DFT results

| Compound | Symmetry | Case | Theory | Volume [Å³/atom] | experimental value |
|---|---|---|---|---|---|
| NaO | P-62m | - | BEEF-vdW | 13.0 | volume = 12.48 Å³/atom (diffraction) |
| ZrHfO₄ | P2₁/c | - | PET-MAD-S 1.6 (machine-learned potential) | 12.7 | - |
| Pd₂PtMg₃ | P4/mmm | - | DFT-HSE06 | 15.7 | - |
| Ti₃Sr₄O₁₀ | I4/mmm | (110) biaxial strain, ε = +1.6% | MACE-MPA-0 (machine-learned potential) | 13.3 | - |